Compound & Space group & Case & expt. & Theory & Atomic volume [Å³/atom] \\
\hline
rhombohedral AsCdInS & R3m & - & - & vdW-DF2 & 30.3 \\
RhIn & R-3m & - & RhIn (Pm-3m): volume 16.32 Å³/atom (diffraction) & r2SCAN & 16.5 \\
hexagonal calcium platinum gold phosphide (Ca$_2$PtAuP$_2$) & P-6m2 & ε$_{biax}$ = +1.5% in the (001) plane & - & optPBE-vdW & 21.3 \\
rhombohedral PbSSeSn & R3m & ε$_{biax}$ = -2% in the (0001) plane & - & SevenNet-0 (machine-learned potential) & 27.5 \\
monoclinic gallium bismuth indium sulfide (GaBiIn$_2$S$_6$) & Cm & - & - & rVV10 & 24.8 \\
triclinic BrCl$_4$I$_3$N$_4$ & P-1 & - & - & PET-OMat-S+D3(BJ) (machine-learned potential) & 30.8 \\
tetragonal HfTiSn$_4$ intermetallic & I422 & - & - & optPBE-vdW & 24.6 \\
L21 Co$_2$MnSb & - & - & - & r2SCAN & 13.3 \\
trigonal Ba$_2$H$_2$S & P-3m1 & at p = 8 GPa & - & PBEsol & 21.2 \\
monoclinic Mg$_6$SSe$_4$Te & Cm & - & - & PBEsol & 26.6 \\
sphalerite zinc(II) selenide & - & ε_[111] = -1.5%, uniaxial & unstrained ZnSe (F-43m): volume 22.76 Å³/atom (diffraction) & PET-MAD-S 1.6 (machine-learned potential) & 22.5 \\
tetragonal BaZrAg intermetallic & P4/nmm & - & - & r2SCAN & 31.0 \\
trigonal niobium tin platinum sulfide (NbSnPtS$_6$) & P3m1 & - & - & optB88-vdW & 20.7 \\
trigonal titanium molybdenum ruthenium nitride (TiMo$_2$RuN$_4$) & P-3m1 & - & - & SevenNet-0 (machine-learned potential) & 10.2 \\
Pb2SeS & C2/m & - & - & r²SCANh+SOC & 27.8 \\
tetragonal Nb$_2$Sb$_3$Si & P-4m2 & - & - & r2SCAN & 20.3 \\
hexagonal Mg$_2$In intermetallic & P-62m & - & - & r2SCAN & 22.7 \\
monoclinic HgS$_2$SeZn$_2$ & Cm & - & - & LDA & 21.5 \\
monoclinic Cu$_4$KNb$_2$S$_8$Tl & Pm & - & - & PET-MAD-S 1.6 (machine-learned potential) & 23.4 \\
Pr$_2$Zn$_2$Al$_4$SiGe & Amm2, no. 38 & - & - & HSE06 & 19.2 \\
L10 CoFe & P4/mmm & - & CoFe (Pm-3m): volume 11.66 Å³/atom (diffraction) & r²SCAN+rVV10 & 11.0 \\
tetragonal GePTa & P4/nmm & - & - & r2SCAN & 15.9 \\
AlGa2 & Fd-3m & - & - & MS-B86bl & 17.8 \\
tetragonal barium hafnium selenide (Ba$_2$HfSe$_4$) & I4/mmm & - & - & r²SCAN+SOC & 31.2 \\